(11-20) BeGePAs surface [R3m, No. 160], d_slab = 5.7 Å / DFT-PBE / mean distance to the nearest neighbour 2.231 Å / distance between the film's outermost nuclei 4.306 Å / shortest distance between two atoms 2.148 Å
sulvanite Cu3NbSe4 [P-43m], As substituting for Se, 1 in 16 / DFT-PBE / theoretical widest gap near the Fermi level 1.204 eV / theoretical gap between filled and empty levels 0.000 eV [experiment: undoped Cu3NbSe4 (P-43m): band gap = 2.14 eV (powder, optical absorption)]
(110) beta-tin surface, d_slab = 6.2 Å / DFT-PBEsol / mean distance to the nearest neighbour 2.973 Å / distance between the film's outermost nuclei 3.986 Å / shortest distance between two atoms 2.973 Å
In3GaSe3S [P3m1, No. 156], substitutional Hg on the Ga site (Hg_Ga), site fraction 1/4 / PBE+D3(BJ) / lattice constant a 3.960 Å / lattice constant c 16.31 Å / mean distance from the doped site to its 4 nearest neighbours 2.709 Å / change in volume per atom 0.411 %
ZrTaN2 (zirconium tantalum nitride) [P-3m1, No. 164], (10-10) surface, d_slab = 10.4 Å / DFT-PBEsol / work function 4.1 eV
In2AlGaP3As [Cm, No. 8] / PET-OMat-S (machine-learned potential) / highest zone-centre vibration of the computed cell 409.4 cm⁻¹ / energy of mixing from In2Ga2P3As and In2Al2P3As in the Cm structure 2.161 meV/atom
(110) gallium phosphide surface, d_slab = 9.6 Å / HSE06@PBE / theoretical band gap 1.6 eV [experiment: bulk GaP (F-43m): band gap = 2.2 eV (surface-barrier photoresponse)]
intermetallic Rh2Ni3Al10 [P4/mmm, No. 123], neutral Ni-on-Rh antisite defect (Ni_Rh), 30-atom simulation cell, with respect to the elemental phases / r2SCAN+rVV10 (remark: doubtful: it includes the strain energy of another functional's geometry) / formation energy 1.0 eV
zinc-blende CdS [F-43m] / hybrid DFT (HSE06) / theoretical band gap 2.2 eV [experiment: band gap = 2.42 eV (sphalerite, 298 K)]
ZrTiSi4 [Amm2], neutral Si vacancy (site 1 of 4), 30-atom cell, from the pure elements / PW91 (remark: doubtful: it includes the strain energy of another functional's geometry) / formation energy 1.0 eV
Ag3Ge (silver germanide) [P-6m2, No. 187] / MACE-MPA-0 (machine-learned potential) / volume 18 Å³/atom
ZnAlInSe4 [I-4] / DFT (LDA) / bulk modulus 44 GPa
TaWMoP3 (tantalum tungsten molybdenum phosphide) [P3m1, No. 156], (11-20) surface, d_slab = 4.8 Å / DFT-PBEsol / surface energy 2.5 J/m2
MgZnO2 (magnesium zinc oxide) [R-3m, No. 166], (11-20) surface, d_slab = 9.1 Å / PBE0@PBE / theoretical smallest direct gap 3.517 eV [experiment: MgZnO2 (alloy, P63mc): band gap = 4.5 eV (film)]
Ga3AlAs2P2 [Cm, No. 8] / HSE06@PBE / theoretical band gap 2.0 eV
(111) ruthenium surface [Fm-3m, No. 225], d_slab = 10.9 Å / DFT-PBE / work function 5.0 eV [experiment: Ru (P63/mmc): work function = 4.6 eV (polycrystal)]
Hf2S3Se, atomically thin sheet / rev-vdW-DF2 / ionization potential 6.3 eV
Hg3S2Te [P3m1, No. 156], neutral Hg-on-Te antisite defect (Hg_Te), 24-atom simulation cell, with respect to the elemental phases / DFT-PBEsol / formation energy 1.3 eV
HfSSe, neutral Se vacancy defect (v_Se) in a sheet, 36 atoms/cell / WC (remark: doubtful) / net spin moment of the cell 0.366 μB / largest spin moment on one atom 0.028 μB
HfSeTe, substitutional I on the Te site (I_Te) in a sheet, 8.33% I substitution / DFT-PBEsol (remark: doubtful) / work function 4.5 eV
(001) B20 AuBe surface, d_slab = 11.6 Å / DFT (r2SCAN) / mean distance to the nearest neighbour 2.398 Å / distance between the film's outermost nuclei 10.01 Å / shortest distance between two atoms 2.306 Å
CdZnSe2 (cadmium zinc selenide) [P3m1, No. 156], (11-20) surface, d_slab = 4.1 Å / vdW-DF2 / surface energy 0.3 J/m2
(100) Al5PAs4 surface [Imm2, No. 44], d_slab = 8.0 Å / DFT-PBE / ionization potential 5.4 eV
SrCa3O4 [C2/m], (010) surface, 8.6 Å film / PBE+D3 (remark: doubtful: it includes the strain energy of another functional's geometry) / surface energy 1.7 J/m2
Hf2ZrSe6 (hafnium zirconium selenide) [P-3m1, No. 164], neutral Hf-on-Zr antisite defect (Hf_Zr), 36-atom simulation cell, with respect to the elemental phases / rev-vdW-DF2 (remark: doubtful: it includes the strain energy of another functional's geometry) / formation energy 0.1 eV
copper(I) tetraiodomercurate(II) [P-42m, No. 111] / DFT-PBE / formation energy -0.3 eV/atom
TiV3Al2C2 (titanium vanadium aluminum carbide) [P3m1, No. 156] / PET-OMat-S (machine-learned potential) / bulk modulus 152 GPa
(10-10) Na3As-type lithium phosphide surface, d_slab = 7.3 Å / DFT-PBE / ionization potential 3.9 eV
Pb4C3Ge [P-4m2, No. 115], neutral C-on-Pb antisite defect (C_Pb) (next to 2 C), 32-atom simulation cell, with respect to the elemental phases / DFT (r2SCAN) / formation energy -1.4 eV
(11-20) Cd3Zn2S3Se2 surface [R3m, No. 160], d_slab = 8.1 Å / DFT-PBEsol / mean distance to the nearest neighbour 2.383 Å / distance between the film's outermost nuclei 6.587 Å / shortest distance between two atoms 2.250 Å
(001) yttrium niobate surface [P2/c, No. 13], d_slab = 7.9 Å / DFT-PBEsol / mean distance to the nearest neighbour 1.933 Å / distance between the film's outermost nuclei 7.204 Å / shortest distance between two atoms 1.832 Å
Cu2CdSiSe4 [I-4, No. 82], neutral native Se interstitial (Se_i), 32 atoms/cell / DFT-PBEsol / largest shift of a host atom 0.961 Å